DFT results

Au$_{3}$Ge [I4/mmm] was studied in PET-OMat-S (machine-learned potential), where its lowest optical phonon at the zone centre (negative if imaginary) equals 53.33 cm⁻¹. CsNa$_{2}$BiSe$_{4}$ [I-42m] was studied in r2SCAN meta-GGA, where its shear modulus (Hill average) equals 7.68 GPa, its Young's modulus (Hill average) equals 20.15 GPa, its elastic constant C11 equals 36.85 GPa, its elastic constant C12 equals 17.73 GPa and its elastic constant C13 equals 10.68 GPa. In$_{7}$Te$_{10}$ [R32] (under 1.5 GPa) was studied in SevenNet-l3i5 (machine-learned potential), where its volume equals 35 Å³/atom. Experimentally, In7Te10 (R32) at ambient pressure has a volume of 35.52 Å³/atom (diffraction). C$_{10}$H$_{10}$O$_{2}$S$_{2}$ [C2/c] ((010) biaxial strain, ε = +1.5%) was studied in r2SCAN+rVV10, where its hole mass (harmonic mean over directions) equals 3.339 m_e, its energy relative to the unstrained cell equals 0.464 meV/atom and its mean in-plane stress, positive in tension equals 0.445 GPa. Within r2SCAN+SOC, Ti$_{5}$Ta [P-62m] (under uniaxial strain of +1.2% in the [0001] direction) is found to have a density of states within about 0.2 eV of the Fermi level of 1.355 states/eV per atom, an energy relative to the unstrained cell of 1.452 meV/atom and a uniaxial stress, positive in tension of 2.027 GPa. Mg$_{3}$Zn$_{3}$Se$_{4}$Te$_{2}$ [P3m1] (lattice fixed to that of Mg$_{3}$Cd$_{3}$Se$_{4}$Te$_{2}$) was studied in DFT (PBEsol), where its mean distance to the nearest neighbour equals 2.615 Å and its mean distance from the Zn site to its 4 nearest neighbours equals 2.631 Å. Hf2Pt2S3Se5 [Pm] was studied in rev-vdW-DF2, where its volume equals 22 Å³/atom. Au2NiSn [P4/mmm] was studied in GAM, where its calculated band gap equals 0.0 eV. Within AM05, Ti$_{2}$CrN [P6$_{3}$/mmc] is found to have a magnetic moment of 0.5 μB/atom. Within DFT (PBEsol), Re$_{4}$Fe$_{2}$PdNi$_{3}$ [P4mm] is found to have a formation energy of 0.1 eV/atom. Within r2SCAN meta-GGA, ScCoF6 [R-3] (on the lattice of TlCoF6) is found to have a magnetic moment of 0.5 μB/atom. Co5Al6 [Immm] was studied in LDA (VWN), where its density of states within about 0.4 eV of the Fermi level equals 0.466 states/eV per atom. Within r2SCAN-L, U$_{2}$N$_{2}$Se [P-3m1] is found to have a density of states within about 0.2 eV of the Fermi level of 0.897 states/eV per atom, a spin polarisation near the Fermi level of 99.90 % and a largest spin moment on one atom of 1.985 μB. When U2N2Se (P-3m1) is measured, the ordered moment is 2.2 μB (for U, 4.2 K). Within r2SCAN+D3(BJ), C4H11NO2Se [Pmn21] (on the lattice of C4H11NO2S) is found to have an electron effective mass of 1.02 m_e. Within DFT-LDA, K2ScRuO6 [Fm-3m] is found to have a bulk modulus of 162 GPa. Li$_{2}$SiF$_{6}$ [P321] was studied in r2SCAN meta-GGA, where its calculated band gap equals 9.6 eV. MoMnFeAl [F-43m] was studied in DFT (PBEsol), where its formation energy equals -0.3 eV/atom. C$_{6}$H$_{11}$Cl$_{3}$O$_{2}$ [P2$_{1}$/c] was studied in r2SCAN+D4, where its volume equals 10 Å³/atom. Experimentally, it has a volume of 10.42 Å³/atom (223 K, diffraction). Within SevenNet-0 (machine-learned potential), Co$_{6}$PdGe$_{4}$ [P3m1] is found to have a shear modulus (Hill average) of 19.46 GPa, a Young's modulus (Hill average) of 55.39 GPa, an elastic constant C11 of 178.8 GPa, an elastic constant C12 of 155.6 GPa, an elastic constant C13 of 95.04 GPa and an elastic constant C33 of 116.4 GPa. Cd$_{2}$Zn$_{3}$S$_{3}$Se$_{2}$ [R3m] was studied in DFT (PBEsol), where its formation energy equals -0.7 eV/atom. Within r2SCAN meta-GGA, ordered NaBr$_{0.5}$I$_{0.5}$ [P4/mmm] is found to have a volume of 30 Å³/atom. Within r2SCAN meta-GGA, Co$_{2}$WAl$_{3}$ [P-4m2] is found to have an elastic constant C33 of 223.6 GPa, an elastic constant C44 of 29.28 GPa, a Poisson's ratio (Hill average) of 0.359, a longitudinal speed of sound in a polycrystal of 5.520 km/s, a transverse speed of sound in a polycrystal of 2.588 km/s and an elastic Debye temperature of 352.0 K. Within r2SCAN+rVV10, Mo3ReSe4Te4 [Pm] (-0.5% axial strain in the [010] direction) is found to have a longest distance from Te to its first shell of neighbours of 2.764 Å and a mean transverse strain of 0.137 %. Within DFT (PBEsol), BaSrP2F10 [Imm2, no. 44] (keeping the BaSrB2F10 lattice) is found to have a hole mass (harmonic mean over directions) of 2.188 m_e. Within PET-OMat-S (machine-learned potential), Y$_{6}$Cu$_{6}$InGe$_{2}$ [C2/m] (under 5 GPa) is found to have a volume of 19 Å³/atom. In$_{7}$GaP$_{5}$Sb$_{3}$ [R3m] ((0001) biaxial strain, ε = +1.5%) was studied in r2SCAN meta-GGA, where its volume equals 29 Å³/atom. Within PET-OMat-S (machine-learned potential), Fe$_{3}$MnSi$_{4}$ [R3] (remark: without LO-TO splitting) is found to have a highest zone-center phonon of 473 cm-1. Within r2SCAN meta-GGA, TaMoW$_{2}$ [Fm-3m] is found to have a Poisson's ratio (Hill average) of 0.313, a longitudinal speed of sound in a polycrystal of 5.167 km/s, a transverse speed of sound in a polycrystal of 2.695 km/s and an elastic Debye temperature of 354.0 K. MgSO [Imm2] was studied in r2SCAN meta-GGA, where its formation energy equals -1.4 eV/atom. Within DFT-LDA, tetragonal BiOBr [P4/nmm] (-4.5% biaxial strain parallel to (001), zero out-of-plane strain) is found to have a calculated smallest direct gap of 2.858 eV. Measurements on unstrained BiOBr (P4/nmm) find a smallest direct gap of 3.0 eV (293 K, optical absorption). Within HSE06 hybrid DFT, IrAl3 [P63/mmc] is found to have a density of states within about 0.2 eV of the Fermi level of 0.162 states/eV per atom. TiVMn$_{4}$ [P-3m1] was studied in MVS, where its density of states within about 0.4 eV of the Fermi level equals 1.330 states/eV per atom.